tetragonal CdP2Pb (space group P-4m2, No. 115) (under 2 GPa pressure) was studied in DFT (PBE) (remark: without LO-TO splitting), where its maximum zone-center phonon frequency (no LO-TO splitting) equals 292 cm-1. Within DFT (LDA), CuAu-type As2GaIn (remark: without LO-TO splitting) is found to have a maximum zone-center phonon frequency (no LO-TO splitting) of 244 cm-1. Within PET-MAD-S 1.6 (machine-learned potential), CdHg3Se4 (space group P-43m) (-0.5% biaxial strain in the (001) plane) is found to have an energy relative to the unstrained structure of 0.127 meV/atom and an average in-plane stress (σ_xx + σ_yy)/2 (tensile > 0) of -0.157 GPa. Within DFT (PBEsol), monoclinic C2N3Ti5 (space group C2/m, No. 12) ((001)-plane biaxial strain: +1%) is found to have a density of states N(E) averaged over approximately E_F ± 0.2 eV of 0.344 states/eV per atom, an energy relative to the unstrained structure of 3.349 meV/atom and an average in-plane stress (σ_xx + σ_yy)/2 (tensile > 0) of 6.271 GPa. Ba2YNbO6 (space group Fm-3m) (+2% biaxial strain in the (111) plane) was studied in DFT (PBEsol) (remark: doubtful: the result may have an error that comes from the set-up or the analysis), where its orientationally averaged effective hole mass (harmonic average) equals 1.458 m_e. As measured, GaP (F-43m) has a shear modulus of 56.5 GPa, a Young's modulus of 142 GPa and a Poisson's ratio of 0.244 (isotropic average of measured elastic constants). cubic GaP (space group Pa-3, No. 205) was studied in GFN1-xTB (tight binding), where its shear modulus (VRH average) equals 39.74 GPa, its Hill-averaged Young's modulus equals 98.71 GPa, its elastic constant C11 equals 120.0 GPa, its elastic constant C12 equals 35.71 GPa, its elastic constant C44 equals 38.22 GPa and its Hill-averaged Poisson ratio equals 0.242. Within DFT (r2SCAN), CsNSe (space group Amm2) is found to have a lowest ω_opt(Γ) (< 0 if imaginary) of 65.89 cm-1. Within DFT (PBEsol), orthorhombic Ag5I2PS4 (space group Amm2, No. 38) ((001)-plane biaxial strain: +2%) is found to have a distance from I to its farthest first-shell neighbor of 3.168 Å and a strain along the (001) plane normal of -3.357 %. Within DFT (PBEsol), MgCrPBr (space group Pmm2) (+1.5% shear strain between [010] and [001]) is found to have a net spin moment of 1.00 μ_B/atom. Within DFT (PBEsol), rhombohedral Cd2SeTe (space group R-3m, No. 166) is found to have a density of states N(E) averaged over approximately E_F ± 0.2 eV of 0.308 states/eV per atom and an average Fermi velocity of 4.892 10⁵ m/s. trigonal MoSe2TaTe2 (space group P3m1, No. 156) ((0001)-plane biaxial strain: +2.4%) was studied in DFT (r2SCAN), where its density of states N(E) averaged over approximately E_F ± 0.2 eV equals 0.488 states/eV per atom. trigonal SSe3Ti2 (space group P3m1, No. 156) was studied in DFT (PBEsol), where its calculated electronic band gap equals 0.00 eV. Measurements on ScRu (Pm-3m) find a volume of 16.43 Å³/atom (diffraction). Within DFT (PBE), B2 ScRu (space group Pm-3m) is found to have a volume of 16.5 A^3/atom. Ba2CaB2O6 (space group C2/m) (-2% biaxial strain in the (001) plane) was studied in HSEsol, where its calculated electronic band gap equals 5.74 eV. A sheet of Mo2SSe3 was studied in DFT (r2SCAN), where its orientationally averaged effective hole mass (harmonic average) equals 0.591 m_e. Within PET-OMat-S (machine-learned potential), PtAl3 (space group P4/mmm) is found to have a volume of 15.6 A^3/atom.